GeSc$_{2}$TeS$_{3}$ in Imm2 by PW91 (remark: doubtful: it includes the strain energy of another functional's geometry) -> formation energy from the elements -1.11 eV per atom
Cu2TeSe in P-6m2, (11-20) surface, 4.1 Å film by SevenNet-0 (machine-learned potential) -> surface energy 0.07 J/m²
Zn$_{2}$CdMg$_{2}$O$_{5}$ in R3m, point defect Zn$_\text{i}^{0}$, 30-atom simulation cell by HSE06@PBE -> calculated largest gap near E$_{F}$ 1.191 eV, calculated energy gap between occupied and unoccupied states 1.191 eV
GaInTe$_{5}$ in I$\bar{4}$ by HSE06@PBE -> calculated bandgap 1.28 eV
B3 aluminum monophosphide by HSE06@PBE -> calculated smallest direct gap 3.942 eV [measured: smallest direct gap = 3.62 eV (zincblende, 298 K)]
wurtzite gallium monophosphide by HSE06@PBE -> calculated bandgap 2.03 eV [measured: GaP (P63mc): band gap = 2.19 eV (nanostructure, film, 10 K, photoluminescence excitation)]
Pd$_{6}$Te$_{5}$Se in R32 by PET-OMat-S (machine-learned potential) -> atomic volume 21.5 Å³/atom
SnSSe in Cm, sheet, 1 layer thick by PBE+D3(BJ) -> calculated bandgap 0.87 eV [measured: SnSSe (alloy, P-3m1): band gap = 1.59 eV (nanostructure, diffuse reflectance)]
Ga2AlNP2 in Cm by PET-MAD-S 1.6 (machine-learned potential) -> atomic volume 16.8 Å³/atom
Ti$_{2}$ZrN$_{3}$ in P$\bar{3}$m1, point defect Zr$_\text{Ti}^{0}$, pure-element reservoirs, 24-atom supercell by PET-MAD-S 1.6 (machine-learned potential) -> formation enthalpy 0.28 eV
Al$_{4}$Ga$_{4}$P$_{3}$As$_{5}$ in Pm, point defect S$_\text{P}$ (next to 2 Al and 2 Ga), 1 out of 6 by MACE-MPA-0 (machine-learned potential) -> substitutional energy -0.42 eV
Sn$_{3}$Se$_{2}$S$_{4}$ in P$\bar{1}$, sheet, 2-layer slab by PBE+D3(BJ) -> mean distance to the closest neighbouring atom 2.609 Å, vertical height h between the lowest and highest atoms 9.166 Å, average layer-to-layer distance 5.906 Å
SrCaTiRuO6 in Pmmm by PBE -> net magnetic moment μ 0.02 μB per atom
SnPbSSe in R3m, (11$\bar{2}$0) surface, film 6.3 angstroms in thickness by PBEsol -> mean distance to the closest neighbouring atom 2.638 Å, separation of the film's two opposite outermost atomic planes 4.110 Å, shortest nearest-neighbor distance 2.422 Å
Pd$_{2}$Te$_{2}$SeS in Pm, point defect Cl$_\text{Se}$, 1 out of 4 by MACE-MPA-0 (machine-learned potential) -> substitutional energy -0.26 eV
GaAlAsBi in R3m, (11$\bar{2}$0) surface, film 4.3 angstroms in thickness by LDA -> IP 5.19 eV